* InAl3P2Sb2 [Cm], +2% biaxial strain in the (001) plane, other dimensions held: RS-DDH calculated smallest direct gap 1.517 eV
* calcite (calcium carbonate), (10-10) plane strained biaxially by +2.25%, remaining dimensions unchanged: evGW0@r2SCAN calculated smallest direct gap 8.525 eV
* B1 S3 Y1 [#12]: evGW0@r2SCAN calculated smallest direct gap 3.096 eV
* Ba2 Ge1 O6 Zr1 [#225]: PBEsol calculated smallest direct gap 3.954 eV
* In1 O8 Sb1 V2 [#3]: WC calculated smallest direct gap 2.384 eV
* α-SnS [Pnma], -1% uniaxial strain along [001]: HISS calculated smallest direct gap 1.941 eV; vs experiment: unstrained SnS (orthorhombic puckered-layer (Pmcn), Pnma): smallest direct gap 1.28 eV (300 K, polarized reflection/transmission)
* BaSrTe2 [P4/mmm], +1% uniaxial strain along [001]: HSE06 calculated smallest direct gap 2.423 eV
* tetragonal silver indium sulfide, applied [100]–[001] shear of +1.5%: B3LYP calculated smallest direct gap 1.702 eV, energy relative to the unstrained cell 0.465 meV/atom, shear stress 0.380 GPa; vs experiment: unstrained AgInS2 (chalcopyrite, I-42d): band gap 1.9 eV